Calculated properties

Crystal & Space group & Case & Method & Remark & Result & measured \\
\hline
Ba3Mn2RuO9 & C2/m, monoclinic & - & r²SCAN+U & - & shear modulus 57 GPa; elastic modulus (E) 144 GPa & - \\
LiBa2Al(CN2)4 & P2_12_12_1, orthorhombic & - & r²SCAN+rVV10 & - & net magnetic moment μ 0.00 μB per atom & - \\
Zr2Ga3 & Fdd2, orthorhombic & - & r²SCAN+rVV10 & - & formation energy -0.71 eV per atom & - \\
CaC2-type barium peroxide & - & - & perturbation theory (r²SCAN) & - & electronic relative permittivity εel provided to AMSET 3.4 & - \\
ZnGeAsP & I2_12_12_1, orthorhombic & temperature: 900, bands: hse06, doping: 19 & Boltzmann transport with scattering in proportion to the density of states (r²SCAN's bands fitted to HSE06's, with spin-orbit coupling) & - & n-type Seebeck coefficient S (10¹⁹ cm⁻³, 900 K, DOS-proportional scattering) -409 uV/K; S (p = 10¹⁹ cm⁻³, T = 900 K, 1/τ ∝ DOS) 348 uV/K & - \\
BaTaSe3 & P6_3/mmc, hexagonal & - & DFT (r2SCAN) & - & root-mean-square Fermi speed ⟨v_F²⟩^(1/2) 4.57 10⁵ m/s; ωp,a 1.49 eV; plasma energy along the b direction 1.49 eV; unscreened plasma frequency along c 3.36 eV & - \\
silicon monoselenide & Cmc2_1, orthorhombic & - & r²SCAN+rVV10 & - & frequency of the most intense infrared-active mode 363 cm-1; maximum IR mode intensity 252 km/mol per formula unit; volume-normalised total infrared band strength 6.21 km/mol per Å³; relative contribution of the strongest band to the total infrared intensity 83 %; frequency of the highest optical mode at q = 0 neglecting LO–TO splitting 528 cm-1 & - \\
Al4SiC4 & Pnma, orthorhombic & - & r²SCAN+rVV10 & - & computed band gap 1.55 eV & Al4SiC4 (hexagonal wurtzite-type Al4SiC4, P63mc): band gap = 2.5 eV (phase modulated spectroscopic ellipsometry) \\
arsenic telluride & P2_1/c, monoclinic & - & a photodiode's simulation (drift-diffusion, with HSE06's gap and AMSET on r²SCAN's bands) & - & quantum efficiency at a wavelength of 355 nm 100 % & - \\
Nd2Pt3P & Fmmm, orthorhombic & - & DFT (r2SCAN) & - & bulk modulus 128 GPa & - \\
Ag2InGaO4 & P-3m1 & - & r²SCAN's bands fitted to HSE06's (with spin-orbit coupling) & - & E_CBM − E_VBM of the bands used (HSE06+SOC) 1.74 eV & - \\
Ag2FeSnSe4 & I-42m, tetragonal & temperature: 300 & Boltzmann equation in PET-OMat, on a structure that the potential relaxed and DFT didn't & without scattering by spins & lattice thermal conductivity along the b axis at 300 K from the Boltzmann transport equation with a machine-learning potential 1.46 W/mK; lattice thermal conductivity along the c axis at 300 K (BTE, MLIP) 1.15 W/mK & - \\
La2Si3O9 & P63/m & - & r²SCAN0 & - & static k value 8.5 & - \\
K2NiF4-type Sr2FeO4 & - & - & DFT (r2SCAN) & the magnetic order is undecided & largest site-resolved magnetic moment 3.08 μB; magnetization 0.48 T; unsigned degree of spin polarisation at EF 33 %; energy advantage of parallel spin alignment over the best alternative arrangement 1 meV per magnetic atom & ordered moment = 2.65 μB (for Fe, 1.8 K, neutron powder diffraction) \\
CBTSe & Ama2, orthorhombic & - & hybrid DFT (HSE06) & - & computed band gap 1.54 eV & band gap = 1.72 eV (orthorhombic) \\
Tl2Nb3Cl9 & C2/m, monoclinic & - & r²SCAN+rVV10 & - & shear modulus 7 GPa; elastic modulus (E) 19 GPa & - \\
Gd2HfO5 & Cmcm, orthorhombic & temperature: 300 & Boltzmann equation in PET-OMat, on a structure that the potential relaxed and DFT didn't & without scattering by spins & average lattice thermal conductivity at 300 K from the Boltzmann transport equation with a machine-learned potential 7.76 W/mK; largest eigenvalue of the κl tensor at 300 K (MLIP + BTE) 9.12 W/mK; lattice thermal conductivity along the least conductive direction at 300 K (BTE, machine-learned potential) 5.49 W/mK; ratio of largest to smallest principal lattice thermal conductivity at 300 K from the phonon Boltzmann equation with a machine-learnt potential 1.66; κL,avg (300 K, isotopically pure, BTE, MLIP) 7.79 W/mK; 300 K lattice thermal conductivity (LTC) along a from the Peierls–Boltzmann equation using a machine-learned potential 9.12 W/mK & - \\
CaNiGe2 & Cmcm, orthorhombic & - & DFT (r2SCAN) & - & phonon-limited resistivity at 300 K along the most conductive direction (r2SCAN) 16.18 uOhm cm; resistivity anisotropy ρ_max/ρ_min (r2SCAN) 2.08; phonon contribution to the resistivity at 77 K (Ziman formula, r2SCAN meta-GGA) 3.79 uOhm cm; temperature coefficient of resistivity (TCR) due to electron-phonon scattering at 300 K, calculated with r2SCAN 0.356 % per K; τ_Drude (300 K, r2SCAN) 9.4 fs; Drude plasma frequency calculated with r2SCAN 4.88 eV & - \\
CuMn2O5 & C2/c, monoclinic & - & r²SCAN+U & - & formation energy -1.50 eV per atom & - \\
magnesium metasilicate post-perovskite & Cmcm, orthorhombic & - & DD-r²SCANH & - & lowest direct band-to-band transition energy minus band gap in DD-r2SCANH 0.00 eV & - \\
Mg5Ru & C2/m, monoclinic & (100)-oriented surface & DFT (r2SCAN) & - & work function φ 3.17 eV & - \\
Cu2CdSiTe4 & I-42m, tetragonal & gap: HSE06, wavelength: 589, thickness: 500 & an independent-particle absorption spectrum (r²SCAN, shifted to HSE06's gap) & - & computed absorption onset relative to the band gap 0.04 eV; real part of the complex refractive index at 589 nm 3.78; birefringence at a wavelength of 589 nm 0.274 & - \\
wurtzite-stannite CZTS & - & - & strained cells' levels (r²SCAN, without spin-orbit coupling) & - & hole deformation potential 1.9 eV & - \\
Mg2Al2Te5 & P-3m1 & - & hybrid DFT (HSE06) & - & computed band gap 1.44 eV & - \\